Computed values

gallium monophosphide (GaP) (Pa-3, No. 205) / PBEsol / computed band gap E_g 0.22 eV; vs experiment: GaP (phase not stated): band gap = 2.3 eV (indirect, approximate)
manganous sulfide (MnS) (Cmc21, No. 36) / revPBE / computed band gap E_g 1.30 eV
LaYScBiO6 (Pm) / LDA / computed band gap E_g 1.81 eV
Hf2CN (P4/mmm) / HSE06 / computed band gap E_g 0.00 eV
CaPbZr2O6 (P4/mmm, No. 123) / HSE06@PBE / computed band gap E_g 4.24 eV
rutile HfO2 (P42/mnm), +3% biaxial strain in the (001) plane / GW (G0W0 from PBE) / computed band gap E_g 5.28 eV; vs experiment: unstrained HfO2 (phase not stated): band gap = 5.68 eV
calcium monosulfide (CaS) (Fm-3m, No. 225), on the lattice of CaSe / r²SCANh+D4+SOC / computed band gap E_g 3.67 eV; vs experiment: unstrained CaS (Fm-3m): band gap = 4.4 eV (indirect)
GaCu2InO4 (C2/m) / LDA / computed band gap E_g 0.45 eV
tetragonal perovskite barium metatitanate, -3.6% biaxial strain in the (001) plane, other dimensions held / HSE03 / computed band gap E_g 3.11 eV; vs experiment: BaTiO3 (P4mm): band gap = 3.3 eV (n-type)
Cd2SnMgSe4 (Pmm2, No. 25) / PBE0@PBE / computed band gap E_g 2.11 eV
B1 barium monosulfide / PBE+D4 / computed band gap E_g 2.13 eV; vs experiment: optical gap = 3.88 eV (at an unstated temperature)
AlF3 (Pm-3m), +3% uniaxial strain along [001], other dimensions held / HSE06@PBE / computed band gap E_g 9.70 eV; vs experiment: unstrained AlF3 (R-3c): band gap = 11.0 eV (approximate value)
rock-salt ScN (Fm-3m) / r2SCAN / computed band gap E_g 0.35 eV; vs experiment: band gap = 0.9 eV
iron monoantimonide (FeSb) (Cmcm, No. 63), +1% biaxial strain in the (001) plane / rSCAN / computed band gap E_g 0.00 eV
Ga4Se3S (P3m1, No. 156) / HSE06 / computed band gap E_g 1.89 eV
Sn3STe2 (I4/mmm, No. 139), on the lattice of Pb3STe2 / PBEsol / computed band gap E_g 0.00 eV